Calculated properties

In3As2Sb (Imm2, No. 44) / PET-OMAD-S (machine-learned potential) / atomic volume: 30.2 Å^3/atom
NaSnN (P63mc, No. 186) / PET-MAD-S 1.6+D3(BJ) (machine-learned potential) / atomic volume: 17.0 Å^3/atom [measured: volume = 17.44 Å³/atom (220 K, diffraction)]
Ni3Pb2S2 (R-3m) / SevenNet-0 (machine-learned potential) / atomic volume: 18.2 Å^3/atom [measured: volume = 17.51 Å³/atom (diffraction)]
Hf2Ti2NbC3N2 (Imm2, No. 44) / GGA-PBEsol / atomic volume: 10.8 Å^3/atom
In5GaAl4As2Sb8 (C2, No. 5) / GGA-PBEsol / atomic volume: 30.3 Å^3/atom
Hf2CSi (Pmc21, No. 26) / r²SCAN / atomic volume: 14.1 Å^3/atom
GeSnO4 (Cmmm, No. 65) / GGA-PBEsol / atomic volume: 10.8 Å^3/atom
Hf2ZrS3Se3 (Cm, No. 8) / vdW-DF-C09 / atomic volume: 23.0 Å^3/atom
Sn2S3Se (Pm) / PET-OMAD-S+D3(BJ) (machine-learned potential) / atomic volume: 21.8 Å^3/atom
CoNiB2 (Pmc21, No. 26) / GGA-PBE / atomic volume: 7.9 Å^3/atom
Mg2Cd2SSeTe2 (Pmm2, No. 25) / LDA / atomic volume: 28.9 Å^3/atom
Ni6Al2In7 (R3, No. 146) / PET-OMat-S (machine-learned potential) / atomic volume: 17.3 Å^3/atom
Zn3CdHg2S6 (P1) / r²SCAN / atomic volume: 22.5 Å^3/atom
Ga3Al2As3P2 (Cm) / PET-OMAD-S (machine-learned potential) / atomic volume: 21.7 Å^3/atom
BaSrF2Cl2 (Imma, No. 74) / PBE+D3 / atomic volume: 22.0 Å^3/atom
Si5C7 (P1, No. 1) / PET-MAD-S 1.6 (machine-learned potential) / atomic volume: 9.3 Å^3/atom
hcp Sc / PET-OMAD-S (machine-learned potential) / atomic volume: 23.6 Å^3/atom [measured: volume = 24.97 Å³/atom (diffraction)]
rock-salt MgS (Fm-3m, No. 225) / GGA-PBE / atomic volume: 17.9 Å^3/atom [measured: volume = 17.61 Å³/atom (diffraction)]
PbZrO3 (P4mm, No. 99) / SevenNet-0 (machine-learned potential) / atomic volume: 15.2 Å^3/atom [measured: PbZrO3 (Pbam): volume = 14.27 Å³/atom (100 K, diffraction)]
B11 TiAg / MACE-MPA-0 (machine-learned potential) / atomic volume: 17.6 Å^3/atom [measured: TiAg (P4/mmm): volume = 17.17 Å³/atom (diffraction)]
In2GaN3 (Cmc21) / r²SCAN+rVV10 / atomic volume: 14.0 Å^3/atom
Li4TaBiNb2O12 (R3, No. 146) / MACE-MPA-0 (machine-learned potential) / atomic volume: 11.4 Å^3/atom
calcite-type CdCO3 / PET-MAD-S 1.6 (machine-learned potential) / atomic volume: 11.5 Å^3/atom [measured: volume = 11.39 Å³/atom (diffraction)]
W2MoSi5Ge (P1, No. 1) / PET-MAD-S 1.6 (machine-learned potential) / atomic volume: 13.5 Å^3/atom
SrCu2S2 (I4/mmm, No. 139) / BLYP / atomic volume: 19.4 Å^3/atom
Sn3Pb5S2Se2Te4 (P1, No. 1) / MACE-MPA-0 (machine-learned potential) / atomic volume: 31.5 Å^3/atom
Na2SrCdSb2 (Pmc21, No. 26) / GGA-PBEsol / atomic volume: 28.7 Å^3/atom
ZrTi3N4 (C2/m, No. 12) / PET-OMat-S (machine-learned potential) / atomic volume: 10.3 Å^3/atom
NaBaP (P-62m, No. 189) / PW91 / atomic volume: 29.0 Å^3/atom [measured: volume = 28.37 Å³/atom (diffraction)]
TlAlPAs (P3m1, No. 156) / r²SCAN / atomic volume: 25.0 Å^3/atom
V4Fe4Bi3Sb (P-43m) / GGA-PBEsol / atomic volume: 16.4 Å^3/atom
MgSc2Ga2 (P4/mbm) / r²SCAN / atomic volume: 19.9 Å^3/atom [measured: volume = 20.07 Å³/atom (293 K, diffraction)]